Simulation summary

Calculations on monoclinic V6C5 [C2/m, No. 12] with DFT-r2SCAN yield a cell volume per atom of 10 Å³/atom. In experiments on V6C5 (P3112), the volume is 9.79 Å³/atom (diffraction).

With PET-OMat-S (machine-learned potential), we obtain for LaLuB4C4 [P4/m, No. 83] a cell volume per atom of 11 Å³/atom.

With DFT-r2SCAN, we obtain for BaCaMn4Bi4 [Pm] (remark: not the ground state) a cell volume per atom of 28 Å³/atom.

With DFT-HSE06, we obtain for SrMgIn3 [F222, No. 22] a cell volume per atom of 28 Å³/atom.

Calculations on Ga2NAs [R3m, No. 160] with DFT-PBEsol yield a cell volume per atom of 17 Å³/atom.

Calculations on Sc3Cu [Immm, No. 71] with DFT-PBEsol yield a cell volume per atom of 20 Å³/atom.

Calculations on Ta4VRe6Si [Amm2, No. 38] with N12 yield a cell volume per atom of 15 Å³/atom.

With DFT-PBEsol, we obtain for LaZnNiGe2 [I-4m2, No. 119] a cell volume per atom of 18 Å³/atom.

With DFT-PBEsol, we obtain for BaSrZn2SiSn [P3m1, No. 156] a cell volume per atom of 27 Å³/atom.

Calculations on ScBiO3 [Pnma, No. 62] with DFT-r2SCAN yield a cell volume per atom of 13 Å³/atom. Experimentally, ScBiO3 (C2) has a volume of 13.73 Å³/atom (diffraction).

Calculations on Zn12SbAs7O24 [P1, No. 1] with SevenNet-0+D3(BJ) (machine-learned potential) yield a cell volume per atom of 15 Å³/atom.

With rVV10, we obtain for CrGe2F6 [P-1] a cell volume per atom of 16 Å³/atom.

Calculations on PdNi [C2/m, No. 12] with MEAM (force field) yield a cell volume per atom of 13 Å³/atom.

Calculations on KBa2SbO [C2/m, No. 12] with SevenNet-l3i5 (machine-learned potential) yield a cell volume per atom of 32 Å³/atom.

Calculations on Li2CdSiTe4 [I-42m, No. 121] with DFT-PBEsol yield a cell volume per atom of 30 Å³/atom.

Calculations on Fe7Co [Fm-3m, No. 225] with MEAM (force field) yield a cell volume per atom of 12 Å³/atom.

Calculations on TaRu [C2/c, No. 15] with DFT-PBEsol yield a cell volume per atom of 16 Å³/atom. Experiment gives TaRu (P4/mmm) a volume of 15.96 Å³/atom (diffraction).

With DFT-r2SCAN, we obtain for Mg2Zn3S5 [Imm2] a cell volume per atom of 21 Å³/atom.

With HISS+SOC, we obtain for ScTaAu8 [P4/m] a cell volume per atom of 17 Å³/atom.

With PET-OMat-S (machine-learned potential), we obtain for SrCd6Zn3Ag [P-6m2, No. 187] a cell volume per atom of 22 Å³/atom.

Calculations on Mn4GaGe [Cmcm, No. 63] with DFT-PBEsol yield a cell volume per atom of 13 Å³/atom.

Calculations on Zn3STeSe [Cc] with DFT-r2SCAN yield a cell volume per atom of 23 Å³/atom.

With PET-OMAD-S (machine-learned potential), we obtain for Cd2SnGePSb3 [P1, No. 1] a cell volume per atom of 30 Å³/atom.

Calculations on IrNi5 [Cm, No. 8] with PET-OMat-S (machine-learned potential) yield a cell volume per atom of 12 Å³/atom.

With DFT (LDA), we obtain for LiNbO3-type zinc metatitanate a cell volume per atom of 10 Å³/atom.

Calculations on NbWCo6 [Pmm2, No. 25] with DFT-PBEsol yield a cell volume per atom of 11 Å³/atom.

Calculations on Ge2HfTiO6 [R3m, No. 160] with DFT-r2SCAN yield a cell volume per atom of 13 Å³/atom.

Calculations on Nb2Ga [I4/mmm] with PET-OMAD-S (machine-learned potential) yield a cell volume per atom of 17 Å³/atom.

Calculations on Sn3Si3N8 [Cc, No. 9] with DFT-r2SCAN yield a cell volume per atom of 13 Å³/atom.

Calculations on beta-diniobium carbide with PET-MAD-S 1.6 (machine-learned potential) yield a cell volume per atom of 14 Å³/atom.

With DFT-r2SCAN, we obtain for MoCu4Ni3 [Pmm2, No. 25] a cell volume per atom of 12 Å³/atom.

Calculations on AlGa3Se6 [Cm, No. 8] with PET-MAD-S 1.6 (machine-learned potential) yield a cell volume per atom of 28 Å³/atom.